Task: estimate the r²SCAN result for trigonal Mg₃Mn₃Se₄Te₂ (P3m1) ((0001) biaxial strain, ε = +1%) (remark: not the ground state).
Answer: V/N 28 Å^3/atom

In experiments on TaRh3 (Pm-3m), the volume is 14.38 Å³/atom (diffraction).
Task: estimate the TM result for L12 TaRh₃ (Pm3̄m).
Answer: V/N 14 Å^3/atom

Task: estimate the r²SCAN result for rhombohedral LiNbSe₃ (R3c).
Answer: V/N 22 Å^3/atom

Task: estimate the GGA-PBEsol result for tetragonal Al₈NP₇ (P4̄m2) (at 3 gigapascals).
Answer: V/N 18 Å^3/atom